DFT results

Mo6Al4O15 (#167) | r2SCAN+U | theoretical energy gap: 3.0 eV
KFr2Sb (#194) | r2SCAN+rVV10 | volume per atom: 51 Å³/atom
Pt3NbSi (#123) | DFT (r2SCAN) | ρ_calc: 14.93 g cm⁻³ | energy relative to competing phases: 25 meV per atom | cohesive energy (E_coh): 6.39 eV per atom | density of states at the Fermi level: 0.36 per eV per atom
C40 niobium digermanide | DFT (r2SCAN) | volume per atom: 16 Å³/atom
Ca2MnFeO5 (Pnma) | r2SCAN+U | shear modulus: 59 GPa | modulus of elasticity: 155 GPa
Mo3Ni2O8 (#186) | hybrid DFT (HSE06) | largest atom-resolved magnetic moment: 1.72 μ_B | saturation magnetization: 0.33 T | magnetic energy difference ΔE = E_other − E_FM (lowest-energy other order): 1 meV per magnetic atom [experiment: ordered moment 1.47 μB (hexagonal, polar honeycomb M2Mo3O8 type, single crystal, for Ni, 2 K, single-crystal neutron diffraction)]
SnGa2ZnN4 (#31) | DFT (r2SCAN) | volume per atom: 12 Å³/atom
W2TiO7 (#2) | r2SCAN+U+rVV10 | volume per atom: 11 Å³/atom